First-principles data

With DFT (PBEsol), we obtain for Cu2SrO2 (space group I41/amd) (+2% axial strain in the [001] direction) a mean atomic volume of 14.4 Å^3/atom.
With DFT (PBEsol), we obtain for HgCu2GeS2Te2 (space group Fmm2) ((010) biaxial strain, ε = -0.8%) a mean atomic volume of 23.3 Å^3/atom.
With MACE-MPA-0 (machine-learned potential), we obtain for Ga3AlP3Sb (space group Amm2) a mean atomic volume of 22.9 Å^3/atom.
Calculations on Sn3Pb7 (space group C2/m) ((001) biaxial strain, ε = -1%) with DFT (PBEsol) yield a mean atomic volume of 28.8 Å^3/atom.
With Stillinger-Weber (force field), we obtain for HgZn4Se2Te3 (space group R3m) (+1.2% uniaxial strain along [11-20]) a mean atomic volume of 27.0 Å^3/atom.
With PET-OMAD-S (machine-learned potential), we obtain for Sr2OTe (space group P4/nmm) a mean atomic volume of 26.3 Å^3/atom.
With DFT (r2SCAN), we obtain for RbK2Cu3AsP (space group R3m) a mean atomic volume of 24.4 Å^3/atom.
With rev-vdW-DF2, we obtain for Bi2S2Se (space group R-3m) a mean atomic volume of 27.5 Å^3/atom.
With DFT (PBEsol), we obtain for Al4Au3Ag (space group I4mm) a mean atomic volume of 16.4 Å^3/atom.
With SevenNet-l3i5 (machine-learned potential), we obtain for In4NSbAs2 (space group Pmm2) a mean atomic volume of 26.7 Å^3/atom.
Calculations on Co2Ru3Ta (space group P-6m2) with r2SCAN+rVV10 yield a mean atomic volume of 13.4 Å^3/atom.
Calculations on FePtIrTi (space group Pmmm) with DFT (PBEsol) yield a mean atomic volume of 13.6 Å^3/atom.
With r2SCAN+D3(BJ), we obtain for rutile TiO2 a mean atomic volume of 10.3 Å^3/atom. In experiments on it, the volume is 10.38 Å³/atom (diffraction).
With PET-OMat-S+D3(BJ) (machine-learned potential), we obtain for Zn3BeS2Se2 (space group Amm2) a mean atomic volume of 19.5 Å^3/atom.
With GFN1-xTB (tight binding), we obtain for B7N5Sb2 (space group I-4m2) a mean atomic volume of 9.4 Å^3/atom.
Calculations on TiVMo2N2 (space group Imm2) with PET-OMAD-S (machine-learned potential) yield a mean atomic volume of 11.3 Å^3/atom.
Calculations on Si3GeS4Se4 (space group P1) with PET-OMat-S (machine-learned potential) yield a mean atomic volume of 26.2 Å^3/atom.
With B1WC, we obtain for Sc2HgSe4 (space group P-42m) a mean atomic volume of 28.3 Å^3/atom.
With r2SCAN+rVV10, we obtain for Sr2Al3Ga5S14 (space group P1) a mean atomic volume of 24.1 Å^3/atom.
Calculations on Sr2SeS2 (space group C2/m) with DFT (PBEsol) yield a mean atomic volume of 26.3 Å^3/atom.
Calculations on Co2SrGe2 (space group I4/mmm) with LAK yield a mean atomic volume of 18.0 Å^3/atom.
Calculations on Hg2Cd4STe5 (space group P3m1) with hybrid DFT (HSE06) yield a mean atomic volume of 33.7 Å^3/atom.
With hybrid DFT (HSE06), we obtain for AuNiPt4 (space group P4/mmm) (remark: doubtful) a mean atomic volume of 15.0 Å^3/atom.
Calculations on KGeH3 (space group R3m) with PET-OMAD-S (machine-learned potential) yield a mean atomic volume of 16.7 Å^3/atom.